Calculated properties

crystal	symmetry	theory	remark	result	expt.
Sr2HgWO6	P21/c	r²SCAN	-	ρ 7.67 g/cm3; E_hull (compound itself excluded from the hull) 71 meV atom⁻¹; cohesion energy 5.31 eV atom⁻¹	-
As8P8Te4	P-1	r²SCAN	the crystal is unstable	energy liberated on incorporation of O2 5.99 eV per molecule	-
Ca3Ga2N4	C2/c	r²SCAN	-	modulus of rigidity 71 GPa; E 177 GPa	-
Pr4Co2O9	P2	r²SCAN+U	-	ΔHf -2.79 eV atom⁻¹	-
GdHS	P-6m2	GGA-PBE	-	largest atomic magnetic moment 6.76 μ_B; saturation magnetic polarisation Js 0.00 T; energy by which FM order is favored over the best competing order -4 meV per magnetic atom	-
Na2Ga2O(BO3)2	Ama2	HSE06	-	magnetization M 0.00 μ_B/atom	-
Li2MnI6	R-3	r²SCAN+rVV10	-	ρ 4.85 g/cm3; E_hull (compound itself excluded from the hull) 46 meV atom⁻¹; cohesion energy 2.55 eV atom⁻¹	-
LiFeTiO4	Imma	r²SCAN+U	-	mean atomic volume 10.6 Å³/atom	-
Cs3RbSn4	Cc	r²SCAN	-	magnetization M 0.00 μ_B/atom	-
CrO2F2	Fmm2	r²SCAN+rVV10	-	mean atomic volume 13.9 Å³/atom	CrO2F2 (P21/c): volume 12.49 Å³/atom (153 K, diffraction)
Ag4Fe2Cr2O11	P321	r²SCAN+rVV10	-	ρ 4.10 g/cm3; E_hull (compound itself excluded from the hull) 130 meV atom⁻¹; cohesion energy 4.43 eV atom⁻¹	-
NiIrZn2Ge	P3m1	r²SCAN	-	K0 147 GPa	-
Eu2IBrF2	Pmma	r²SCAN+rVV10	-	ΔHf -3.18 eV atom⁻¹	-
BaLu2F8	I222	GGA-PBE	-	ρ 7.03 g/cm3; E_hull (compound itself excluded from the hull) 63 meV atom⁻¹; cohesion energy 5.71 eV atom⁻¹	-
Be2AsI	C2/m	HSE06	-	computed VBM–CBM gap 2.42 eV	-
Lu2TlPb2	I4/mmm	r²SCAN	-	mean atomic volume 27.7 Å³/atom	-